Calculated properties

Mg4SSe2Te (C222)
functional: HSE12s
theoretical smallest direct gap: 3.283 eV

Sr5Bi2OSe (P4/mmm, No. 123)
functional: LAK
theoretical smallest direct gap: 1.104 eV

Ba4AgAuO6 (Cmcm, No. 63), at 10 GPa
functional: DFT-HSE06
theoretical smallest direct gap: 2.954 eV

C20H10N2 (P-1, No. 2), at 6 GPa
functional: HSE06+D3
remark: doubtful: the cell isn't fully relaxed
theoretical smallest direct gap: 1.151 eV

GaS (R-3m), +1% biaxial strain in the (10-10) plane
functional: MN12-SX
theoretical smallest direct gap: 2.634 eV
experimental value: GaS (3-layer polytype, R-3m): band gap = 2.55 eV (film, room-temperature photoluminescence)

Sn2SeSO10 (C2, No. 5), at 4.5 GPa
functional: DD-r2SCANH
theoretical smallest direct gap: 6.234 eV

In2B2PAs3 (Cm, No. 8), (010) in-plane biaxial strain of -0.75%
functional: HSE03
theoretical smallest direct gap: 0.275 eV

WCrO6, freestanding sheet
functional: DFT-HSE06
theoretical smallest direct gap: 2.498 eV

NaLaHf2O6 (R3, No. 146)
functional: DFT-HSE06
theoretical smallest direct gap: 5.864 eV

CaGa4O7 (C2/c, No. 15), uniaxially strained by +2.4% along [100]
functional: r2SCAN50
theoretical smallest direct gap: 7.853 eV

Al2TeS4 (C2/m, No. 12), +4.5% [010]/[100] shear strain
functional: HSE06+D3
theoretical smallest direct gap: 2.648 eV
hole mass (harmonic mean over directions): 0.963 m_e
energy relative to the unstrained cell: 0.467 meV/atom
shear stress: 0.134 GPa

CdTeMoO6 (P-421m)
functional: DFT-r2SCAN
theoretical smallest direct gap: 3.553 eV
experimental value: band gap = 3.59 eV (tetragonal)

MgZn4Se2Te3 (R3m)
functional: DFT-HSE06
theoretical smallest direct gap: 1.613 eV

MgTiN2 (R-3m, No. 166)
functional: r2SCAN+D3(BJ)
theoretical smallest direct gap: 1.737 eV

RbK2Cu3P2 (R-3m, No. 166), uniaxially strained by +1.5% along [11-20]
functional: PBE0
theoretical smallest direct gap: 2.818 eV
energy relative to the unstrained cell: 0.438 meV/atom
uniaxial stress, positive in tension: 0.379 GPa

Sc2S3 (Fddd, No. 70), (001) in-plane biaxial strain of +1.2%
functional: DD-PBE0
theoretical smallest direct gap: 2.010 eV
experimental value: unstrained Sc2S3 (Fddd): band gap = 2.8 eV

SnPt4S7Se3 (P3m1, No. 156)
functional: TASK
theoretical smallest direct gap: 1.182 eV

ordered Hf0.5Zr0.5SnS4 (C2/m, No. 12), (001) in-plane biaxial strain of -1.2%
functional: HSE06@PBE
theoretical smallest direct gap: 1.190 eV

C30H12O4 (P-1, No. 2), at 2 GPa
functional: HLE17
theoretical smallest direct gap: 1.572 eV
experimental value: C30H12O4 (P-1): optical gap = 2.2 eV (film, UV-vis absorption onset)

BaCaTi2O6 (Pmm2), -2.4% biaxial strain in the (100) plane
functional: evGW@r2SCAN
theoretical smallest direct gap: 4.577 eV

NiAs-type MgSe (P63/mmc, No. 194)
functional: DFT-HSE06
theoretical smallest direct gap: 3.440 eV
experimental value: MgSe (zinc blende, F-43m): band gap = 4.05 eV (300 K)

BaTi2O5 (C2/m, No. 12), at 12 GPa
functional: DFT-HSE06
theoretical smallest direct gap: 3.842 eV

ordered Sn0.25Ge0.75Se0.75Te0.25 (Amm2, No. 38)
functional: mBJ
theoretical smallest direct gap: 0.532 eV

Y2SSe2 (R3m, No. 160)
functional: HSE06+D3(BJ)
theoretical smallest direct gap: 3.313 eV
hole mass (harmonic mean over directions): 0.798 m_e

Ga5P3As2 (C2)
functional: DFT-PBEsol
theoretical smallest direct gap: 1.245 eV
experimental value: GaP0.6As0.4 (alloy, F-43m): smallest direct gap = 2.16 eV (polycrystal, 1e+17 carriers per cm³, 300 K, electroreflectance)

CaMgMo2N6 (P1, No. 1), +2% (010) biaxial strain, out-of-plane dimension fixed
functional: DFT-r2SCAN
theoretical smallest direct gap: 0.556 eV

CsRbNaYCl6 (F-43m), -0.8% biaxial strain in the (001) plane
functional: DFT-HSE06
theoretical smallest direct gap: 6.546 eV

Cd2ZnSe3 (P3m1, No. 156), keeping the Cd2ZnS3 lattice
functional: DFT-HSE06
theoretical smallest direct gap: 1.937 eV
experimental value: unstrained Cd2ZnSe3 (alloy, P63mc): band gap = 1.99 eV (295 K, photoluminescence)

ZnPb2S2Se (C2, No. 5)
functional: r2SCAN0
theoretical smallest direct gap: 2.379 eV

PbHg3S2Se2 (Fmm2, No. 42)
functional: M08-HX
theoretical smallest direct gap: 3.839 eV

Bi2OS2 (P4/nmm, No. 129)
functional: HISS
theoretical smallest direct gap: 1.448 eV
hole mass (harmonic mean over directions): 0.158 m_e
experimental value: band gap = 0.99 eV (tetragonal layered, CeOBiS2 type, powder, diffuse reflectance)

InAl2As3 (Imm2, No. 44), uniaxially strained by +2% along [001]
functional: DFT-r2SCAN
theoretical smallest direct gap: 1.522 eV